Calculated properties

## orthorhombic ordered AlP0.5As0.25Sb0.25 [Pmm2]
SCAN results
calculated band gap: 0.75 eV

## rhombohedral AgGaS2 [R3m]
DFT-r2SCAN results
remark: doubtful
direction-averaged optical dielectric constant: 8.127
static refractive index n(0) averaged over directions: 2.851
measured: AgGaS2 (I-42d): electronic permittivity 5.7 (optical reflectivity); AgGaS2 (chalcopyrite, I-42d): refractive index 2.4 (mid-infrared)

## trigonal NiCuAs2 [P-3m1]
PET-OMat-S (machine-learned potential) results
volume per atom: 15.4 A^3/atom

## La2ZnPtO6 [R-3]
PET-OMat-S (machine-learned potential) results
lowest q = 0 optical phonon frequency ν_opt (minus sign if imaginary): 52.02 cm-1